DFT results

Al3PAsSb [P3m1, trigonal], 8 GPa by PET-MAD-S 1.6 (machine-learned potential) (remark: without LO-TO splitting) => highest-frequency Γ mode without LO–TO splitting 466 cm⁻¹
Al2AsSb [P-4m2, tetragonal] by DFT (PBEsol) (remark: without LO-TO splitting) => highest-frequency Γ mode without LO–TO splitting 356 cm⁻¹
CrHfN2 [P-6m2, hexagonal] by PET-OMat-S (machine-learned potential) (remark: without LO-TO splitting) => highest-frequency Γ mode without LO–TO splitting 606 cm⁻¹
nickeline (nickel monoarsenide), 5 GPa by DFT (PBEsol) (remark: without LO-TO splitting) => highest-frequency Γ mode without LO–TO splitting 316 cm⁻¹
Zn3S2Te [P3m1, trigonal] by Stillinger-Weber (force field) (remark: without LO-TO splitting) => highest-frequency Γ mode without LO–TO splitting 445 cm⁻¹
hcp Ir [P63/mmc] by GFN1-xTB (tight binding) (remark: without LO-TO splitting) => highest-frequency Γ mode without LO–TO splitting 108 cm⁻¹
zinc-blende GaSb [F-43m], on the lattice of GaBi by MACE-MPA-0 (machine-learned potential) (remark: without LO-TO splitting) => highest-frequency Γ mode without LO–TO splitting 179 cm⁻¹; vs observed: unstrained GaSb (zinc blende, F-43m): highest zone-centre phonon 225.6 cm⁻¹ (Raman scattering)
BeCd2S2Se [Imm2, orthorhombic] by PET-MAD-S 1.6 (machine-learned potential) (remark: without LO-TO splitting) => highest-frequency Γ mode without LO–TO splitting 556 cm⁻¹
zinc-blende GaP [F-43m] by GFN1-xTB (tight binding) (remark: without LO-TO splitting) => highest-frequency Γ mode without LO–TO splitting 301 cm⁻¹; vs observed: highest zone-centre phonon 364.2 cm⁻¹ (far-infrared ellipsometry)
WO3 [Cmcm], -1% uniaxial strain along [100] by DFT (PBE) (remark: without LO-TO splitting) => highest-frequency Γ mode without LO–TO splitting 966 cm⁻¹
GeSi3 [Pmc2_1, orthorhombic], +6.75% shear deformation between [001] and [100] by DFT (PBEsol) (remark: without LO-TO splitting) => highest-frequency Γ mode without LO–TO splitting 488 cm⁻¹; vs observed: Si0.75Ge0.25 (diamond-type random alloy, Fd-3m): highest zone-centre phonon 502 cm⁻¹ (film, 300 K, Raman scattering)
AlBNAs [P-6m2, hexagonal] by rVV10 (remark: doubtful: it relaxed to a cell whose proportions differ from the given one's by over 8%; without LO-TO splitting) => highest-frequency Γ mode without LO–TO splitting 932 cm⁻¹
Al2NP [Cm, monoclinic] by PET-OMAD-S (machine-learned potential) (remark: without LO-TO splitting) => highest-frequency Γ mode without LO–TO splitting 635 cm⁻¹
niobium(IV) carbide (NbC) [Fm-3m, cubic], keeping the HfC lattice by DFT (PBEsol) (remark: without LO-TO splitting) => highest-frequency Γ mode without LO–TO splitting 425 cm⁻¹; vs observed: unstrained NbC (Fm-3m): zone-centre TO phonon 17 THz (zone-centre optical mode, TO and LO not distinguished)
GeCSi2O8 [C2, monoclinic] by MACE-MPA-0 (machine-learned potential) (remark: without LO-TO splitting) => highest-frequency Γ mode without LO–TO splitting 1114 cm⁻¹
AlAgSSe [R3m, rhombohedral], -3% isotropic strain within the (0001) plane by r²SCAN+D3(BJ) (remark: without LO-TO splitting) => highest-frequency Γ mode without LO–TO splitting 571 cm⁻¹